Calculated properties

With r²SCAN, we obtain for NaTmYb2O4 (No. 65) an average volume per atom of 13.4 Å³/atom.
With r²SCAN+D3, we obtain for IrTeI (No. 11) an average volume per atom of 27.9 Å³/atom.
Calculations on Li3CrF6 (R3) with r²SCAN+U yield an average volume per atom of 9.7 Å³/atom.
With r²SCAN+rVV10, we obtain for monoclinic dirubidium molybdate an average volume per atom of 19.6 Å³/atom. Experimentally, it has a volume of 20.24 Å³/atom (diffraction).
Calculations on SnF3 (No. 221) (NSP calculation) with r²SCAN yield an average volume per atom of 19.4 Å³/atom.
Calculations on α-germanium monoselenide with rev-vdW-DF2 yield an average volume per atom of 23.1 Å³/atom. When GeSe (Pnma) is measured, the volume is 22.57 Å³/atom (diffraction).
Calculations on CaRh2BeB2 (Cmmm) with PBE yield an average volume per atom of 11.7 Å³/atom.
With r²SCAN, we obtain for LiFe4Al8 (I4/mmm) an average volume per atom of 14.3 Å³/atom.
Calculations on Sc2TiPt5 (No. 123) with PBE yield an average volume per atom of 16.4 Å³/atom.
Calculations on KAlSi3O8 (No. 8) with r²SCAN0 yield an average volume per atom of 9.0 Å³/atom.
With r²SCAN+D3, we obtain for NaSb3F10 (No. 8) an average volume per atom of 16.2 Å³/atom. In experiments on NaSb3F10 (P63), the volume is 16.14 Å³/atom (diffraction).
Calculations on NiBe2Al (Fm-3m) with PBE yield an average volume per atom of 10.1 Å³/atom.
With r²SCAN, we obtain for LuAlO3 (lutetium orthoaluminate) (No. 194) an average volume per atom of 11.3 Å³/atom.
Calculations on Ba3CuBeO5 (No. 11) with r²SCAN yield an average volume per atom of 18.0 Å³/atom.
With r²SCAN, we obtain for LuZnSn (No. 194) an average volume per atom of 22.0 Å³/atom.
Calculations on KAgTe (No. 129) with r²SCAN yield an average volume per atom of 30.6 Å³/atom.
With r²SCANh, we obtain for Lu3AgSiS7 (P63) an average volume per atom of 19.8 Å³/atom.
Calculations on Cu3BSe4 (No. 121) with HSEsol yield an average volume per atom of 18.1 Å³/atom.
Calculations on Ag3BiCl6 (No. 148) with r²SCAN+rVV10 yield an average volume per atom of 25.4 Å³/atom.
Calculations on ScCoAl2 (Cmcm) with r²SCAN yield an average volume per atom of 15.7 Å³/atom.
With r²SCAN, we obtain for Sr2LuNbO6 (I4/m) an average volume per atom of 13.8 Å³/atom.
Calculations on NaCaSi4 (I-4m2) with r²SCAN yield an average volume per atom of 19.9 Å³/atom.
With PBE, we obtain for Ba2BiScO6 (No. 12) an average volume per atom of 15.1 Å³/atom.
With r²SCANh, we obtain for Lu2MgTiO6 (No. 26) an average volume per atom of 12.1 Å³/atom.
Calculations on InTaF6 (R-3) with r²SCAN+U yield an average volume per atom of 19.0 Å³/atom.
With optB86b-vdW, we obtain for CsSnAs (P63mc) an average volume per atom of 35.5 Å³/atom.
With HSE06, we obtain for γ-lithium orthothiophosphate an average volume per atom of 19.7 Å³/atom.
Calculations on CrTiO3 (No. 161) with r²SCAN yield an average volume per atom of 10.0 Å³/atom.
Calculations on RuAs2 (ruthenium diarsenide) (No. 225) with r²SCAN yield an average volume per atom of 17.3 Å³/atom. In experiments on RuAs2 (Pnnm), the volume is 16.61 Å³/atom (diffraction).
With PBE, we obtain for GdInBi (No. 129) an average volume per atom of 30.0 Å³/atom.
With r²SCAN, we obtain for Cs2LiScBr6 (No. 166) an average volume per atom of 32.7 Å³/atom.
With r²SCAN, we obtain for BaAg2As2 (No. 139) an average volume per atom of 23.5 Å³/atom. Experiment gives BaAg2As2 (I4/mmm) a volume of 23.02 Å³/atom (295 K, diffraction).